Q: What does PW91 give for LuGaO₃ [P6₃/mmc] (ε_[11̄00] = -3.6%, uniaxial)?
A: The calculated energy band gap is 2.51 eV.

Q: What does HSE06@PBE give for HfGeO4 [P-4m2]?
A: The calculated energy band gap is 2.29 eV.

Task: estimate the DFT-PBEsol result for Zr₃CN₂ [P3̄m1] (biaxially strained by -1% in the (0001) plane).
Answer: calculated energy band gap 0.00 eV

Task: estimate the GW (G₀W₀@PBE) result for cubic CsSnBr₃ [Pm3̄m].
Answer: calculated energy band gap 0.83 eV

Task: estimate the HSE06@PBE result for GaAl3N4 [P3m1] (-1.6% uniaxial strain along [0001]).
Answer: calculated energy band gap 4.85 eV
In the lab, Al0.75Ga0.25N (alloy, wurtzite, P63mc) shows a band gap of 5.25 eV (film, 300 K, deep-UV photoluminescence).

Q: What does DFT (LDA) give for Si₅Ge₂Sn₃ [R3m] (under 6 GPa)?
A: The calculated energy band gap is 0.00 eV.

Task: estimate the r²SCAN+rVV10 result for TaW₂MoS₈ [P6̄m2] (biaxially strained by -1% in the (0001) plane).
Answer: calculated energy band gap 0.00 eV

Task: estimate the SCAN result for B1 NbC (biaxially strained by +1.6% in the (001) plane).
Answer: calculated energy band gap 0.00 eV
When unstrained NbC (Fm-3m) is measured, the band gap is 0 eV (a metal, no gap).

Q: What does DFT-PBEsol give for SnSi₇C₈ [R3m] (remark: doubtful: the gap is so narrow that the bands may be crossed or inverted)?
A: The calculated energy band gap is 0.09 eV.

Q: What does DFT-PBEsol give for an isolated sheet of Pt₂SSe₃?
A: The calculated energy band gap is 1.39 eV.

Task: estimate the TPSS result for AlBP₂ [P6̄m2].
Answer: calculated energy band gap 0.80 eV

Task: estimate the rev-vdW-DF2 result for NiBrI [R3m] (+4.5% biaxial strain in the (0001) plane).
Answer: calculated energy band gap 0.47 eV

Task: estimate the DFT (LDA) result for an isolated sheet of TiSnSSe₃.
Answer: calculated energy band gap 0.00 eV

Q: What does DFT-PBE give for W₂Co₃Ag [R3̄m] (in the Ti₂Co₃Ag lattice)?
A: The calculated energy band gap is 0.00 eV.

Q: What does DFT (LDA) give for ReSTe [P6̄m2] (under 8 GPa)?
A: The calculated energy band gap is 0.00 eV.

Q: What does DFT-r2SCAN give for NbAs₂ [I4/mmm]?
A: The calculated energy band gap is 0.00 eV.
Experimentally, NbAs2 (C2/m) has a band gap of 0 eV (a metal, no gap).